DFT results

We ran HSEsol on Ca3LuNP2 (Immm) and found that its calculated min. direct gap is 1.401 eV.

When Mg2CdI6 (C2/m) (under 2 GPa) is calculated with rev-vdW-DF2, the average electron effective mass is 0.57 m_0.

When Mg3Zn2STe4 (R3m) is calculated with HSE06, the average volume per atom is 29.7 Å³/atom.

When Cu2CdGeSe2Te2 (Fmm2) (-2.4% uniaxial strain along [100]) is calculated with BEEF-vdW, the average volume per atom is 27.2 Å³/atom.

When Ir2Ni3 (I4/mmm) is calculated with GGA-PBEsol, the lowest optical-branch frequency at the BZ center (negative for an imaginary mode) is 86.53 cm⁻¹.

When InSbF6 (C2/m) (+3% strain applied along the [100] axis) is calculated with r²SCAN, the calculated bandgap is 3.35 eV.

When Zr4Pt7Ge6 (Im-3m) (at 10 GPa) is calculated with GGA-PBEsol, the average volume per atom is 15.8 Å³/atom.

We ran MACE-MPA-0 (machine-learned potential) on Zr2ScNi3 (Immm) and found that its lowest optical-branch frequency at the BZ center (negative for an imaginary mode) is 80.36 cm⁻¹.

We ran HSE06 on UCuP2 (I4/mmm) and found that its calculated bandgap is 0.00 eV.

When Al2Ti2O7 (C2/c) (+2.25% strain applied along the [001] axis) is calculated with rigid-ion Morse (force field), the average volume per atom is 12.1 Å³/atom.

Measurements on unstrained TaSe2 (4Hb, P63/mmc) find a = 3.46, c = 25.188 Å. Measurements on unstrained TaSe2 (α) find a density of 8.6 g/cm³. When 4Hb-TaSe2 (P63/mmc) (-2.4% strain applied along the [11-20] axis) is calculated with r2SCAN+D3(BJ), the lattice constant c is 25.33 angstrom, the density is 8.686 g cm⁻³, the mean NN distance is 2.580 angstrom, the shortest Se–neighbor distance in the first coordination shell is 2.579 angstrom, the longest center-to-vertex distance in the Se coordination polyhedron is 2.602 angstrom and the average lateral strain is 0.504 %.

When XeF2 (I4/mmm) (under 4 GPa) is calculated with MACE-MPA-0+D3(BJ) (machine-learned potential) (remark: without LO-TO splitting), the highest optical phonon frequency at Γ is 467 cm⁻¹.

We ran GGA-PBEsol on Mg4NiRhRu2Sb4 (I222) and found that its average volume per atom is 18.9 Å³/atom.

When PuRu2Si2 (Fmmm) ((001)-plane biaxial strain: +1.2%) is calculated with GGA-PBEsol (remark: not the ground state), the calculated bandgap is 0.00 eV.

We ran PET-OMat-S (machine-learned potential) on Ga7As6Sb (R3m) ((0001)-plane biaxial strain: +1%) and found that its strain-induced change in total energy is 2.011 meV/atom and its direction-averaged in-plane stress σ_ip (positive for tension) is 1.267 GPa.

In experiments on unstrained BaIrIn2 (Cmcm), the volume is 25.71 Å³/atom (diffraction). When BaIrIn2 (Cmcm) (+0.5% biaxial strain in the (001) plane) is calculated with r²SCAN, the average volume per atom is 26.4 Å³/atom.